Simulation summary

| crystal | symmetry | case | method | result | lab value |
|---|---|---|---|---|---|
| Y4CdBr12 | C2/m | - | r2SCAN+rVV10 | ΔHf -1.9 eV/atom | - |
| Ti2GaSb3 | P-4m2 | - | r²SCAN | magnetization M 0.0 μB per atom | - |
| K3NbO4 | P63mc | - | r²SCAN | density 2.62 g/cm³; E_coh per atom 4.90 eV/atom | - |
| Nb3Fe3C | Fd-3m | - | r²SCAN | volume 14 A^3/atom | - |
| CsCl-type RhSi | - | wavelength: 633, thickness: 10 | PBEsol, from the optical spectrum | free-carrier plasma energy 6.90 eV | RhSi (P213): plasma energy = 1.39 eV (Drude fit to the optical conductivity from reflectivity) |
| Hf(BO3)F | Pmma | - | HSE | electronic dielectric constant 2.75; lowest zone-centre optical mode frequency -31 cm-1; ω_max(Γ) with LO–TO splitting 1647 cm-1 | - |
| ThPa3Co4Sn4 | P-62m | - | r²SCAN | density 11.34 g/cm³; energy relative to competing phases 72 meV/atom; E_coh per atom 5.08 eV/atom; N(EF) 0.70 per eV per atom | - |
| SrSmCoO4 | I4mm | - | derived from VASP (r2SCAN) and from harmonic phonons (PBEsol) | PBEsol harmonic phonon heat capacity per unit volume at 298 K 2.77 MJ/(m³·K) | - |